When Nb₂CS MAX phase is calculated with r2SCAN meta-GGA, the E_form is -0.94 eV/atom.
When Ga4Se3S in P63mc is calculated with HSE06 hybrid DFT, the calculated energy band gap is 1.98 eV.
We ran r2SCAN meta-GGA on the (101) face of Ta₃O₈ in No. 51 and found that its γ_surf is 0.75 J/m².
When Y₂AsS in No. 166 (wavelength: 633, thickness: 10) is calculated with r2SCAN meta-GGA, the CIELAB a* is -6, the b* value is -16, the C* (CIE L*C*h) is 17, the solar absorptance of a flat surface is 49 %, the luminous transmittance in daylight (10 nm film) is 76 % and the spectral width of the hyperbolic region is 0.00 eV.
We ran PBEsol with the coupling to phonons, with spin-orbit coupling on Ta₂Te₂Se in No. 11 and found that its Sommerfeld constant γ calculated with spin-orbit interaction is 6.40 mJ/(mol K²).
When Sc2InAl in P4/mmm is calculated with r2SCAN meta-GGA, the B0 is 77 GPa.
We ran G0W0@r2SCAN (with r2SCAN's spin-orbit coupling added) on ZnBeTe₂ in No. 122 and found that its calculated lowest direct energy gap at the G0W0 level including spin–orbit interaction is 2.96 eV and its calculated difference between the direct and fundamental band gaps (G0W0+SOC) is 0.06 eV.
When Y3Al5O12 (Ia-3d) is measured, the optical gap is 6.4 eV (garnet, single crystal). When yttrium aluminum garnet (Y₃Al₅O₁₂) is calculated with G0W0 with spin-orbit coupling, the calculated energy band gap is 7.41 eV.
We ran Eliashberg theory (on r2SCAN's linear response, with PBEsol's spin-orbit correction) on Ta₄Nb₄Ru in No. 146 (spin-orbit: if heavy) and found that its coherence length ξ of the defect-free superconductor is 154.6 nm, its relative width of the superconducting gap distribution on the Fermi surface in r2SCAN, with any spin-orbit coupling correction is 31 % and its λ × mean-squared phonon energy from r2SCAN (SOC correction included, if any) is 194 meV².
We ran Meep, on r2SCAN+rVV10 on Ca₄LaTe₅ in No. 87 and found that its polarization extinction ratio (PER) of the wire grid at 193 nm is 23.8 dB and its wire-grid transmission for the passed polarisation at 193 nm is 29 %.
When the (1-11) face of MoSb₁₄O₂₄ in No. 1 is calculated with r2SCAN meta-GGA, the γ_surf is 0.13 J/m².
When Al₃BP₄ in No. 215 is calculated with time-dependent r2SCAN, the energy of the dominant peak in the electron energy-loss spectrum from time-dependent DFT is 17.8 eV.
Measurements on ZnTe (F-43m) find a thermal conductivity of 0.18 W/(cm K), or 18 W/(m K) (cubic, 300 K) and a thermal conductivity of 18 W/(m K) (300 K). When cubic ZnTe is calculated with r2SCAN meta-GGA, the κ_lat along the a axis at 300 K from the phonon Boltzmann equation in r2SCAN is 18.97 W/m-K, the lattice contribution to the thermal conductivity along b at 300 K (Boltzmann transport, r2SCAN meta-GGA) is 18.97 W/m-K, the lattice contribution to the c-axis thermal conductivity at 300 K from Boltzmann transport theory at the r2SCAN level is 18.97 W/m-K, the phonon mean free path at 50% cumulative lattice thermal conductivity at 300 K (BTE, r2SCAN) is 459.8 nm, the isotope-pure κph at T = 300 K, averaged over directions (BTE, r2SCAN) is 19.78 W/m-K and the 4ph share of heat-carrying phonon scattering at T = 300 K in r2SCAN is 23.3 %.
We ran r2SCAN+rVV10 on double perovskite Cs₂AgAsCl₆ and found that its mass density is 3.97 g/cm3, its energy relative to competing phases is -5 meV/atom and its atomization energy per atom is 3.07 eV/atom.
We ran r2SCAN meta-GGA on Ba3Pt4As4 in Immm and found that its E_form is -0.77 eV/atom.
We ran r2SCAN meta-GGA on the (11-21) face of YbHg₂ in No. 191 and found that its work function is 3.49 eV.
We ran r2SCAN meta-GGA on Ba₃Ni₂O₆ in No. 139 and found that its mass density is 6.32 g/cm3, its energy relative to competing phases is 94 meV/atom, its atomization energy per atom is 5.00 eV/atom and its electronic density of states at the Fermi level N(EF) is 0.35 per eV per atom.
When Ag₂InGaTe₄ in No. 82 is calculated with r2SCAN meta-GGA, the mass density is 5.84 g/cm3, the energy relative to competing phases is 2 meV/atom and the atomization energy per atom is 2.86 eV/atom.
We ran r2SCAN meta-GGA on MgAg₄In in No. 12 and found that its E_form is -0.11 eV/atom.
We ran HSE06 hybrid DFT on Ag2CrF8 in P-1 (remark: relaxed again to an a axis 16% longer than its try's) and found that its maximum IR mode intensity calculated with HSE06 is 1036 km/mol per formula unit, its summed intensity of all IR-active modes per unit volume with the HSE06 hybrid functional is 23.85 km/mol per Å³, its HSE06 IR intensity ratio I_max/ΣI is 25 % and its highest Γ-point phonon frequency without LO–TO splitting (HSE06) is 630 cm^-1.
When Ca₃MgTe₄ in No. 65 is calculated with r2SCAN meta-GGA, the ion-clamped dielectric constant (r²SCAN) is 6.26.
We ran Boltzmann equation in r2SCAN, with B's mass set to 40 on chalcopyrite CuBSe2 in I-42d (temperature: 300, mass of: B, mass: 40.0) and found that its relative coherence contribution to the lattice thermal conductivity at 300 K (BTE, r2SCAN, one element's mass changed) is 2.53 %, its four-phonon contribution to the total scattering rate of heat-carrying phonons at 300 K with one element's mass modified (BTE, r2SCAN) is 6.0 %, its phonon mean free path at 50% cumulative lattice thermal conductivity at 300 K (BTE, r2SCAN, one element's mass changed) is 85.7 nm, its a-axis lattice thermal conductivity κ_lat at 300 K with mass substitution on one element (r2SCAN, phonon BTE) is 6.53 W/m-K, its κl,b (300 K, BTE, r2SCAN, mass substitution on one element) is 6.53 W/m-K and its κph ∥ c (300 K, phonon BTE, DFT-r2SCAN, modified mass for one element) is 7.73 W/m-K.
When BaSrMgSb₂ in No. 36 is calculated with Boltzmann equation in r2SCAN+rVV10, the ratio of coherence conductivity κc to total lattice thermal conductivity κL at 300 K (BTE with the r2SCAN functional) is 4.34 %, the ratio of κL in the most conductive direction to that in the least conductive at 300 K (Boltzmann transport, r²SCAN) is 1.71, the lattice thermal conductivity along the least conductive direction at 300 K (BTE, r2SCAN) is 1.50 W/m-K, the mean relative phonon linewidth at 300 K (BTE, r2SCAN) is 1.44 % and the mean phonon thermal conductivity κph at 300 K calculated using r2SCAN with van der Waals corrections is 1.92 W/m-K.
When the (102) surface of ZnInAsTe in I212121 is calculated with r2SCAN+rVV10, the ionisation energy is 5.23 eV.